YNbN2 (space group P63/mmc) by HSE06 → calculated band-gap energy 0.34 eV
NKN (space group No. 146) by DD-r²SCANH with spin-orbit coupling → calculated band-gap energy 4.45 eV
CaSiN2 (space group Pna21) by HSE06 → calculated band-gap energy 4.81 eV; vs observed: CaSiN2 (Pbca): optical gap = 4.5 eV (at an unstated temperature, by diffuse reflectance)
HgCd3As2I3 (space group Pbca) by HSE06 → calculated band-gap energy 1.99 eV